Computed values

IBrCl2 (space group P-1) (under an applied pressure of 2 GPa) was studied in MACE-MPA-0+D3(BJ) (machine-learned potential), where its frequency of the lowest Γ-point optical mode (negative values denote imaginary frequencies) equals 52.46 cm⁻¹.
Within GGA-PBEsol, RuCaBa2Se6 (space group I4/m) is found to have a C13 of 24.72 GPa, a C33 of 93.16 GPa, a C44 of 8.20 GPa, a largest atomic spin magnetic moment of 0.102 μ_B, a Poisson's ratio (Voigt–Reuss–Hill average) of 0.382 and a polycrystalline longitudinal sound velocity of 3.604 km s⁻¹.
CaGe2O5 (space group P-1) (biaxial ε_∥ = -2%, (100) plane) was studied in HSE, where its frequency of the lowest Γ-point optical mode (negative values denote imaginary frequencies) equals 95.17 cm⁻¹.
chalcopyrite beryllium silicon nitride was studied in HISS, where its theoretical E_gap equals 5.70 eV.
Within GGA-PBEsol, ordered Ta0.25Nb0.75NO (space group Cm) is found to have a bulk modulus of 221 GPa.
Gd2B (space group R-3m) was studied in PET-OMat-S (machine-learned potential) (remark: without LO-TO splitting), where its highest-frequency Γ mode without LO–TO splitting equals 382 cm⁻¹.
MoHfSe2Te2 (space group P-6m2) was studied in HSE (remark: doubtful: it includes the strain energy of another functional's geometry), where its E_form equals -0.59 eV/atom.
TiNaK2OF5 (space group I4mm) was studied in GGA-PBEsol, where its E_form equals -3.06 eV/atom.
NbMoCN (space group R3m) (at 10 GPa) was studied in TPSS, where its N(E) within ~0.2 eV of E_F equals 0.429 states/eV per atom and its avg. Fermi velocity v_F equals 4.868 10⁵ m/s.
Co2WVSb2 (space group P-4m2) was studied in GGA-PBEsol, where its E_form equals 0.05 eV/atom.
MgZn5S6 (space group P3m1) was studied in PET-OMAD-S (machine-learned potential), where its volume equals 19.7 Å^3/atom.
Within r²SCAN, ordered Ga0.75Al0.25Sb (space group Pmm2) is found to have an E_form of -0.24 eV/atom.
Within HSE, 3R-copper indium oxide (uniaxial strain ∥ [0001]: +0.5%) is found to have a theoretical E_gap of 1.65 eV.
Within AM05, c-boron nitride (uniaxial strain ∥ [001]: +2.4%) is found to have a ΔE vs. the undeformed cell of 7.432 meV atom⁻¹ and a uniaxial stress σ (positive in tension) of 17.42 GPa.
Within LDA, MgPbSSe (space group C2/m) is found to have a m_h* (harmonic average over directions) of 0.570 m_e.
Within GGA-PBEsol, TaPt2 (space group Cmcm) is found to have a total EPC strength λ of 0.351 and an electronic mean free path at T = 300 K of 8.076 nm.
SnV3N (space group Pm-3m) was studied in r²SCAN, where its N(E) within ~0.2 eV of E_F equals 0.976 states/eV per atom, its Hill shear modulus equals 84.26 GPa, its VRH Young's modulus equals 223.2 GPa, its C11 equals 351.4 GPa, its C12 equals 142.8 GPa and its C44 equals 73.04 GPa.
Within HSE, Lu2BaO4 (space group Fd-3m) is found to have a volume of 16.8 Å^3/atom.
Within RPA@r²SCAN, Mg2CuPd (space group P4/mmm) is found to have an E_form of -0.41 eV/atom.
Within GGA-PBEsol, Al3InN3As (space group Pm) is found to have a volume of 14.1 Å^3/atom.
Al3PAs2 (space group I-4m2) (under an applied pressure of 1 GPa) was studied in HSEsol, where its theoretical minimum vertical band gap equals 2.432 eV.
Within SevenNet-l3i5 (machine-learned potential), Ga7P6Sb (space group R3m) (remark: without LO-TO splitting) is found to have a highest-frequency Γ mode without LO–TO splitting of 338 cm⁻¹.
Within HSE, Sr3La4O9 (space group R3) is found to have a theoretical density of 5.383 g/cm³, an avg. NN distance r_NN of 2.366 Å, a lattice parameter a of 6.203 Å, a c-axis lattice parameter of 26.73 Å and an average La-site bond length (6 nearest neighbors) of 2.448 Å.
Mg2SnSiN4 (space group I-42m) (at 5 GPa) was studied in r²SCAN-L, where its volume equals 11.7 Å^3/atom.
Within RS-DDH, CuCNS (space group P6_3mc) is found to have a theoretical minimum vertical band gap of 4.084 eV. In experiments on CuCNS (rhombohedral beta-CuCNS, R3m), the smallest direct gap is 3.84 eV (film, UV-vis absorption).
Au3CuAg4As4 (space group I-42m) was studied in PBEsol+D3, where its theoretical E_gap equals 0.00 eV.
Within r²SCAN+D4, ordered K0.5Na0.5H2N (space group Pm) is found to have a highest zone-center phonon frequency of the computed cell of 3464 cm⁻¹.
IrRbS2 (space group R-3m) was studied in GGA-PBEsol, where its E_form equals -0.75 eV/atom.
MoHfGe (space group Pnma) (+1.5% strain along [010], no Poisson relaxation) was studied in r²SCAN, where its frequency of the lowest Γ-point optical mode (negative values denote imaginary frequencies) equals 84.84 cm⁻¹.
TiO2 (titanium dioxide) (space group R3m) was studied in HSE06+D3(BJ), where its theoretical E_gap equals 1.86 eV. As measured, TiO2 (phase not stated) has a band gap of 3.2 eV (pure).
Within SevenNet-0 (machine-learned potential), IrRuZrSi2 (space group I-4m2) (remark: without LO-TO splitting) is found to have a highest-frequency Γ mode without LO–TO splitting of 482 cm⁻¹.
Ga2AgHf (space group P4/mmm) (at the lattice parameters of NbAgGa2) was studied in HSE, where its N(E) within ~0.2 eV of E_F equals 0.236 states/eV per atom.